formula & space group & case & method & calculated E_g [eV] & measured \\
\hline
ScAlTe2 & P-6m2 & 2 + 2 superlattice & GGA-PBEsol & 0.00 & - \\
tetragonal germanium diselenide & No. 122 & - & evGW@r2SCAN & 3.22 & GeSe2 (amorphous): optical gap = 2.18 eV (298 K, Tauc gap) \\
tetragonal Ga2 Ni3 Ta1 & No. 123 & - & r²SCAN & 0.00 & - \\
orthorhombic Co2 Fe1 Ir4 Mn1 & No. 47 & 1/1 SL & r2SCAN+rVV10 & 0.00 & - \\
YCu3AsP & P3m1 & 1 + 1 superlattice & HSE & 0.00 & - \\
tetragonal Ba1 Bi1 H1 Mg1 & No. 129 & - & HSE & 1.19 & - \\
tetragonal C2 Cu1 K1 & No. 123 & - & SOGGA11-X & 4.77 & - \\
LiNbRuPb & F-43m & - & rSCAN & 0.71 & - \\
LaRuIrAsSi & P4mm & 1 + 1 superlattice & optB88-vdW & 0.00 & - \\
rutile titanium dioxide & - & - & DD-RSH-CAM+SOC & 4.25 & band gap = 3.1 eV (rutile) \\
monoclinic Bi1 Rh2 S2 Sb1 & No. 4 & 4/4 SL & r2SCANh & 1.29 & - \\
scheelite-type barium molybdate & No. 88 & - & HSE12s & 5.74 & optical gap = 4.43 eV (at an unstated temperature, by optical absorption, on a single crystal) \\